Calculated properties

With PBE+U, we obtain for Li4CrF7 [F-43m] a unit cell dimension a of 8.374 angstrom.
With DFT (LDA), we obtain for a nanosheet of Bi1 Nb1 Se4 (+0.75% in-plane uniaxial strain perpendicular to the shortest lattice vector) an E(ε) − E(0) of 0.319 meV/atom and a uniaxial stress (tension positive) of 0.467 N/m.
With CHGNet 0.3.0 (machine-learned potential), we obtain for N8 Si5 Zr1 [Pm] (-1.6% (100) biaxial strain) a volume of 11.6 Å3/atom.
With DFT-PBEsol, we obtain for sodium scandium tetrafluoride [R-3m] a calculated bandgap of 6.32 eV.
With DFT-PBE, we obtain for a nanosheet of Cu1 I6 Ni2 (remark: doubtful) a net magnetic moment μ of 0.40 Bohr magnetons per atom.
Calculations on ReTe2 [R3m] with SCAN yield a DOS(EF) of 0.596 states/eV per atom and an average Fermi velocity of 3.374 10⁵ m/s.
Calculations on rutile tin dioxide with LAK yield a calculated bandgap of 1.68 eV. As measured, it has a band gap of 3.6 eV (300 K, optical).
Calculations on O6 Si2 Sn1 [C2] (biaxially strained by -2.4% in the (001) plane, cell otherwise fixed) with HSE06@PBE yield a calculated bandgap of 5.12 eV.